Computed values

We ran r²SCAN on AlVBO$_4$ [Pnma] and found that its E$_{form}$ is -2.76 eV per atom.

When Rb$_2$SrS$_2$ [Ibam] is calculated with r²SCAN, the E$_{form}$ is -1.59 eV per atom.

When NaZrAu$_2$Sn$_2$ [I$\bar{4}$2d] is calculated with r²SCAN, the E$_{form}$ is -0.46 eV per atom.

When KAgC$_2$O$_5$ [P$\bar{1}$] is calculated with r2SCANh, the E$_{form}$ is -1.35 eV per atom.

We ran r2SCAN+rVV10 on AgHgPd$_2$Te$_2$ [P4mm] and found that its E$_{form}$ is -0.17 eV per atom.

We ran r²SCAN on Cs2AuAs [Cmcm] and found that its E$_{form}$ is -0.62 eV per atom.

When jacutingaite-type HgPd$_2$Se$_3$ is calculated with r2SCAN+rVV10, the E$_{form}$ is -0.38 eV per atom.

When ZnBe$_3$O$_4$ [Pmn2$_1$] is calculated with r²SCAN, the E$_{form}$ is -2.60 eV per atom.

When KPbVO$_4$ [P$\bar{1}$] is calculated with r²SCAN, the E$_{form}$ is -2.21 eV per atom.

When Mn$_5$CoGa$_2$ [Pmm2] is calculated with r²SCAN, the E$_{form}$ is -0.17 eV per atom.

We ran r2SCAN+U on Li4Fe3TiO8 [C2/m] and found that its E$_{form}$ is -2.19 eV per atom.

We ran r²SCAN on Cs₂NbHO₃ [Cm, No. 8] and found that its E$_{form}$ is -2.02 eV per atom.

When In6AlIrSiO8 [F-43m] is calculated with GGA-PBE, the E$_{form}$ is -1.63 eV per atom.

When Rb$_2$C$_2$O$_4$(CO$_3$) [P2$_1$] is calculated with r²SCAN, the E$_{form}$ is -1.60 eV per atom.

When Y$_4$Rh$_9$Si$_5$ [R$\bar{3}$m] is calculated with r²SCAN, the E$_{form}$ is -1.08 eV per atom.

When MgRhSi [P4/nmm] is calculated with r²SCAN, the E$_{form}$ is -0.67 eV per atom.

We ran GGA-PBEsol on TiH [I$\bar{4}$m2] and found that its E$_{form}$ is -0.40 eV per atom.

We ran r2SCAN+rVV10 on La2ZrN2S2 [I4/mmm] and found that its E$_{form}$ is -2.19 eV per atom.

When Ba$_3$BeS$_4$ [I$\bar{4}$3m] is calculated with HSE, the E$_{form}$ is -1.79 eV per atom.

We ran HSEsol on RbAuSe2 [Pmmm] and found that its E$_{form}$ is -0.61 eV per atom.

We ran PBE0 on KMg(CO$_3$)(HCO$_3$)·H$_2$O [P2$_1$/c] and found that its E$_{form}$ is -1.64 eV per atom.

We ran r2SCAN+rVV10 on CrTiF₆ [R3̄, No. 148] and found that its E$_{form}$ is -3.41 eV per atom.

We ran r2SCAN+rVV10 on Pb2WO5 [P4mm] and found that its E$_{form}$ is -1.82 eV per atom.

We ran r²SCAN on CuNi$_3$Sn$_2$S$_8$ [Imm2] and found that its E$_{form}$ is -0.45 eV per atom.

We ran r²SCAN on BaMgPH [P4/nmm] and found that its E$_{form}$ is -0.97 eV per atom.

We ran r²SCAN on VTcOsP [I$\bar{4}$] and found that its E$_{form}$ is -0.43 eV per atom.

When La$_3$Cu$_4$ThO$_{12}$ [Im$\bar{3}$] is calculated with r²SCAN, the E$_{form}$ is -2.32 eV per atom.

We ran r2SCAN+rVV10 on KFe₂AuTe₄ [P2, No. 3] and found that its E$_{form}$ is -0.29 eV per atom.

When LaI3 [P21/m] is calculated with r²SCAN, the E$_{form}$ is -1.76 eV per atom. Measurements on LaI3 (Cmcm) find a formation enthalpy of -668.9 kJ/mol (298 K).

When SrMg2Pt3 [P6/mmm] is calculated with r²SCAN, the E$_{form}$ is -0.83 eV per atom.

We ran r2SCAN+U on huntite-type ErFe₃(BO₃)₄ [R32] and found that its E$_{form}$ is -2.50 eV per atom.

When cubic YOF [F-43m] is calculated with r²SCAN, the E$_{form}$ is -4.16 eV per atom. When YOF (R-3m) is measured, the formation enthalpy is -1235 kJ/mol (powder, 298 K, oxide melt drop solution calorimetry).